DFT results

Calculations on orthorhombic Cl4CsNaTl2 (Imma, orthorhombic) with r2SCAN+rVV10 yield a ΔEf of -1.64 eV/atom. With r2SCAN+U+rVV10, we obtain for trigonal Cl6CrKSr (P-31c, trigonal) a ΔEf of -2.05 eV/atom. Calculations on triclinic C9H11ClN4 (P-1, triclinic) with r2SCAN+rVV10 yield a ΔEf of -0.06 eV/atom. Calculations on monoclinic MgNSc3 (Cm, monoclinic) with r2SCAN yield a ΔEf of -0.84 eV/atom. With r2SCAN+rVV10, we obtain for monoclinic AuCu2I6K2 (C2/m, monoclinic) a ΔEf of -0.63 eV/atom. With r2SCAN+U+rVV10, we obtain for CrF5 (C2/c) a ΔEf of -2.23 eV/atom. Measurements on CrF5 (Pbcm) find a formation enthalpy of -1244 kJ/mol (give or take 0.021, at 298 K, from gas-phase and heterogeneous equilibria). With r2SCAN, we obtain for orthorhombic Au5Pd6V (Immm, orthorhombic) a ΔEf of -0.17 eV/atom. With r2SCAN+rVV10, we obtain for orthorhombic F10OReSb (Cmmm, orthorhombic) a ΔEf of -2.36 eV/atom. Calculations on cubic B12InLa (Fm-3m, cubic) with r2SCAN yield a ΔEf of -0.23 eV/atom. With r2SCAN, we obtain for tetragonal Np4PuS10 (I4/m, tetragonal) a ΔEf of -1.85 eV/atom. With r2SCAN+rVV10, we obtain for monoclinic Ba6I3PS2 (C2/m, monoclinic) a ΔEf of -1.95 eV/atom. With r2SCAN, we obtain for orthorhombic CuHfNi (Cmmm, orthorhombic) a ΔEf of -0.31 eV/atom. With r2SCAN, we obtain for trigonal F6HfKNa (P-31c, trigonal) a ΔEf of -3.66 eV/atom. With r2SCAN, we obtain for Sr3Ir2As4 (C2/m) a ΔEf of -0.89 eV/atom. Calculations on Gd2S3-type O3Sc2 (Pnma, orthorhombic) with r2SCAN yield a ΔEf of -3.71 eV/atom. As measured, O3Sc2 (C-type (bcc), Ia-3) has a formation enthalpy of -1909 kJ/mol (298.15 K). With r2SCAN, we obtain for hexagonal CPZr2 (P6_3/mmc, hexagonal) a ΔEf of -1.24 eV/atom. With r2SCAN, we obtain for cubic CoCuGaTa (F-43m, cubic) a ΔEf of -0.14 eV/atom. With r2SCAN, we obtain for orthorhombic CuGa2SiSr (Imm2, orthorhombic) a ΔEf of -0.39 eV/atom. With r2SCAN, we obtain for tetragonal Cr4FeV5 (P4/mmm, tetragonal) a ΔEf of -0.02 eV/atom. Calculations on tetragonal B2Co5GeZn2 (P4/mbm, tetragonal) with r2SCAN yield a ΔEf of -0.11 eV/atom. Calculations on Ca6InSi2 (Immm) with r2SCAN yield a ΔEf of -0.47 eV/atom. With r2SCAN, we obtain for tetragonal Pt9RhTi2 (P4/mmm, tetragonal) a ΔEf of -0.62 eV/atom. With r2SCAN, we obtain for tetragonal Au3CuPd12 (P4/mmm, tetragonal) a ΔEf of -0.06 eV/atom. Calculations on orthorhombic InMg5Ni6 (Cmmm, orthorhombic) with r2SCAN yield a ΔEf of -0.12 eV/atom.